Calculated properties

Pt5Sn2 (P4/mmm); HISS; elastic modulus C$_{33}$ 254.8 GPa; elastic modulus C$_{44}$ 96.74 GPa; ν$_H$ 0.341; longitudinal sound velocity v$_l$ (polycrystalline) 4.245 km/s; transverse wave speed c$_T$ in a polycrystalline solid 2.084 km/s; Debye temperature Θ$_D$ from the average sound velocity 269.7 K
BaSrZn2Cl8 (I-4); PET-OMat-S (machine-learned potential); G$_{Hill}$ 11.29 GPa; E$_{Hill}$ 30.06 GPa; elastic modulus C$_{11}$ 46.94 GPa; elastic modulus C$_{12}$ 24.22 GPa; elastic modulus C$_{13}$ 21.70 GPa; elastic modulus C$_{33}$ 39.28 GPa
orthorhombic WAlSe$_4$ (No. 65); HSE06; calculated VBM–CBM gap 0.00 eV
ReO3-type WO$_3$, at p = 20 GPa; MN12-SX; calculated VBM–CBM gap 2.13 eV [experimental value: WO3 (P21/c) at ambient pressure: band gap 2.7 eV]
VZnGa2 (I-4m2), +2.4% uniaxial strain along [001], other dimensions held; PET-MAD-S 1.6 (machine-learned potential); E$_{strained}$ − E$_{unstrained}$ 5.263 meV per atom; σ$_{uniaxial}$ (tensile > 0) 4.726 GPa
monoclinic Cs$_6$H$_2$ClF$_3$ (No. 8); WC (remark: doubtful: it includes the strain energy of another functional's geometry); heat of formation -1.71 eV per atom
orthorhombic Rb$_2$MnF$_4$ (No. 69); PBEsol; effective mass of electrons 0.48 m₀
monoclinic GaAlBSb$_3$ (No. 8); AK13; effective mass of electrons 0.24 m₀
triclinic Mg$_2$V$_2$O$_7$ (No. 2), -1% uniaxial deformation along [010]; HSE06; unit-cell parameter a 4.926 Å; b-axis length 5.373 Å; c-axis length 10.68 Å; crystallographic density D$_x$ 3.282 g/cm3; average nearest-neighbor distance 1.743 Å; smallest first-neighbour distance of vanadium 1.613 Å [experimental value: Mg2V2O7 (P-1): a = 4.928, b = 5.416, c = 10.67 Å (powder X-ray diffraction, on the paper's own axes); unstrained Mg2V2O7 (triclinic, P-1): density 3.26 g/cm³ (from X-ray cell)]
monoclinic GeCu$_2$O$_4$ (No. 15); N12; maximum atom-resolved spin moment 0.528 μ_B [experimental value: GeCu2O4 (I41/amd): ordered moment 0.89 μB (for Cu, roughly, at 2 K, by neutron diffraction, on a powder)]
cubic Na$_3$ReH$_6$ (No. 225); LDA (remark: doubtful: it includes the strain energy of another functional's geometry); heat of formation -0.15 eV per atom
La2Ni4InSi3 (P-4m2), -4.5% uniaxial strain along [100]; r²SCAN; mean atomic volume 16.8 Å³/atom
monoclinic In$_4$AlN$_5$ (No. 8), (001) plane strained biaxially by -1.5%; GFN1-xTB (tight binding); E$_{strained}$ − E$_{unstrained}$ 2.801 meV per atom; mean in-plane stress (negative in compression) -1.861 GPa
monoclinic Sn$_2$MnTe$_4$ (No. 12), parallel spin alignment; LDA; mean density of states in a window of roughly ±0.4 eV centred on E$_F$ 0.520 states/eV per atom; degree of spin polarisation around E$_F$ 4.57 %; maximum atom-resolved spin moment 3.413 μ_B
triclinic C$_{18}$H$_{14}$O$_2$Se$_2$ (No. 2); rVV10 (remark: doubtful); hole conductivity effective mass (directional harmonic mean) 1.477 m₀
tetragonal HgMnSeTe (No. 115); r²SCAN (remark: not the ground state); crystallographic density D$_x$ 6.299 g/cm3; average nearest-neighbor distance 2.664 Å; unit-cell parameter a 4.450 Å; c-axis length 12.30 Å; Mn-site bond length averaged over the 4 nearest neighbours 2.649 Å
rhombohedral InGa$_4$PAs$_4$ (No. 160); PBEsol (remark: doubtful: the gap is so narrow that the bands may be crossed or inverted); calculated smallest direct gap 0.050 eV
BaHgAsF (P4/nmm); WC; mean atomic volume 21.8 Å³/atom
tetragonal HgGaTe$_2$ (No. 140); PET-MAD-S 1.6 (machine-learned potential); lowest q = 0 optical phonon frequency ν$_{opt}$ (minus sign if imaginary) -27.56 cm⁻¹
tetragonal Tl$_2$TeCl$_4$I$_2$ (No. 87); PBEsol; bulk elastic modulus 14 GPa
orthorhombic Mn$_5$In (No. 65); PBEsol; mean atomic volume 12.3 Å³/atom
Ni10Au2In3Bi (Pmmm); r²SCAN; heat of formation 0.03 eV per atom
tetragonal KBaTeF (No. 129); PET-MAD-S 1.6+D3(BJ) (machine-learned potential); bulk elastic modulus 30 GPa
HBr (Fm-3m), at 1.5 GPa; r2SCAN+rVV10; R(589 nm) 43.29 %; refractive index at 589 nm 3.978; Im(ñ) at 589 nm 1.811; refractive index at 193 nm 0.405; Im(ñ) at 193 nm 0.194